When alpha-SnS(110) surface (9.5 Å film) is calculated with MACE-MPA-0 (machine-learned potential), the surface energy is 0.36 J/m². We ran LDA on the (11-20) face of tantalum phosphide (TaP) in P-6m2 (6.6 Å film) (remark: doubtful) and found that its work function is 4.73 eV. We ran PBEsol on tetragonal HfO2(100) surface (5.3 Å film) and found that its mean distance to the nearest neighbour is 2.088 Å, its distance between the film's outermost nuclei is 3.663 Å and its shortest distance between two atoms is 2.042 Å. When Bi substituting for Se (BiSe) (next to 3 Ta) in tantalum molybdenum selenide (TaMoSe4) in P-6m2 (1 in 16) is calculated with vdW-DF2 (remark: doubtful: it includes the strain energy of another functional's geometry), the substitution energy is 2.33 eV. When the (100) surface of HgSO4 in Pmn21 (9.8 Å film) is calculated with PBEsol, the ionization potential is 7.59 eV. We ran LDA on a neutral O interstitial defect (O_i) in ordered Zr0.5Ti0.5N in R-3m (32-atom cell, from the pure elements) and found that its defect formation energy is 0.44 eV. We ran PBEsol on a neutral Si-on-C antisite (SiC) (site 1 of 2) in ordered Ge0.5Si4.5C in Pm (24-atom cell, from the pure elements) and found that its defect formation energy is 0.25 eV. We ran PBE on Tl2InSbS4 in I-42m (remark: doubtful) and found that its mean electron mass is 0.42 electron masses. When a neutral Te vacancy (VTe) (site 6 of 7) in ordered WSe0.25Te1.75 in P3m1 (36-atom cell) is calculated with PBE, the calculated widest gap near the Fermi level is 0.386 eV and the calculated gap between filled and empty levels is 0.386 eV. When the (111) surface of L12 TiZn3 in Pm-3m (11.1 Å film) is calculated with PBEsol, the surface energy is 1.65 J/m². We ran r2SCAN on rocksalt InN and found that its volume is 12.7 Å³ per atom. Measurements on InN (P63mc) find a volume of 15.39 Å³/atom (diffraction). We ran LDA on C54-TiSi2(100) surface (7.2 Å film) (remark: doubtful: it includes the strain energy of another functional's geometry) and found that its surface energy is 2.39 J/m². When W(110) surface in Im-3m (8.9 Å film) is calculated with PBEsol, the work function is 4.95 eV. In experiments on the (110) surface of W (Im-3m), the work function is 5.25 eV ((110) face, clean surface before Cs exposure). When a neutral Te-on-Ti antisite (TeTi) (12-fold site) in titanium telluride (Ti5Te4) in I4/m (27-atom cell) is calculated with LDA, the density of states within about 0.4 eV of the Fermi level is 0.898 states/eV per atom. When tetragonal MgF2 is calculated with LDA, the volume is 10.7 Å³ per atom. Experimentally, it has a volume of 10.73 Å³/atom (diffraction). We ran r2SCAN on manganese aluminum carbide (Mn3AlC) in Pm-3m and found that its net moment is 1.87 μB per atom. Experimentally, it has a saturation moment per atom of 0.726 μB (powder, 77 K, Faraday balance). When gallium fluoride (GaF3) in R-3c is calculated with PET-MAD-S 1.6 (machine-learned potential), the energy of formation is -2.92 eV per atom. When it is measured, the formation enthalpy is -1163 kJ/mol, or -3.0134 eV/atom (hexagonal). When N substituting for O (NO) in low quartz (SiO2) (1 in 18) is calculated with PBE+D3(BJ) (remark: doubtful: it includes the strain energy of another functional's geometry), the substitution energy is 4.89 eV. We ran LDA on a neutral In vacancy (VIn) (next to 1 As and 3 P) in CuPt-ordered InP0.5As0.5 in R3m (28-atom cell, from the pure elements) (remark: doubtful: it includes the strain energy of another functional's geometry) and found that its defect formation energy is 4.44 eV. We ran r2SCAN on Zr substituting for Nb (ZrNb) in titanium niobium aluminum carbide (TiNbAlC) in P-3m1 (12.5% Zr) and found that its lattice constant a is 3.091 Å, its lattice constant c is 13.90 Å, its mean distance from the doped site to its 3 nearest neighbours is 2.255 Å and its change in volume per atom is 1.112 %. We ran PBE on a neutral Al vacancy (site 2 of 2) in PbAl2SnO6 in R3 (40-atom cell) (remark: doubtful: the moment doesn't fit the electron count, so bands are partly filled on this k-mesh) and found that its net spin moment of the cell is 0.788 μB and its largest spin moment on one atom is 0.146 μB. When In2CS(11-20) surface in R3m (5.7 Å film) is calculated with LDA (remark: doubtful: it includes the strain energy of another functional's geometry), the surface energy is 1.11 J/m². When TiO2(B) is calculated with PET-OMat-S (machine-learned potential), the volume is 12.2 Å³ per atom. When TiO2 (P42/mnm) is measured, the volume is 10.39 Å³/atom (diffraction). We ran PBE on N substituting for O (NO) (next to 1 Hf and 2 Ti) in ordered Hf0.5Ti0.5O2 in Cm (12.5% N) and found that its net spin moment of the cell is 1 μB and its largest spin moment on one atom is 0.598 μB.